First-principles data

In the lab, Mg2Si (Fm-3m) shows a volume of 21.22 Å³/atom (diffraction). Calculations on antifluorite Mg2Si with DFT-r2SCAN yield a volume of 21.1 Å³/atom.
Calculations on In3Ga3Sb2As4 (Cm) with DFT-PBEsol yield a volume of 27.4 Å³/atom.
Calculations on GeSi2N4 (I-42d) with DFT-PBEsol yield a volume of 10.2 Å³/atom.
Calculations on CsRbSnBr6 (F-43m) with MACE-MPA-0 (machine-learned potential) yield a volume of 38.5 Å³/atom.
Calculations on ordered Cd0.25Hg0.75Te (P-43m) with Stillinger-Weber (force field) yield a volume of 33.8 Å³/atom.
With PET-MAD-S 1.6 (machine-learned potential), we obtain for PtAs (P63/mmc) a volume of 17.7 Å³/atom.
With PET-MAD-S 1.6 (machine-learned potential), we obtain for gamma-Ge3N4 a volume of 9.9 Å³/atom.
Experiment gives InTe (Fm-3m) a volume of 29.22 Å³/atom (diffraction). With DFT-PBE, we obtain for InTe (P63/mmc) a volume of 31.1 Å³/atom.
Experiment gives AgI (P6mm) a volume of 34.45 Å³/atom (diffraction). Calculations on rocksalt AgI with GFN1-xTB (tight binding) yield a volume of 28.9 Å³/atom.
Calculations on WHf2MoSe8 (Pmm2) with rev-vdW-DF2 yield a volume of 22.9 Å³/atom.
In the lab, LiBaB3S6 (Cc) shows a volume of 22.00 Å³/atom (diffraction). With DFT-PBE, we obtain for LiBaB3S6 (Cc) a volume of 23.3 Å³/atom.
With DFT-PBE, we obtain for AlGa7P7Sb (Cm) a volume of 21.9 Å³/atom.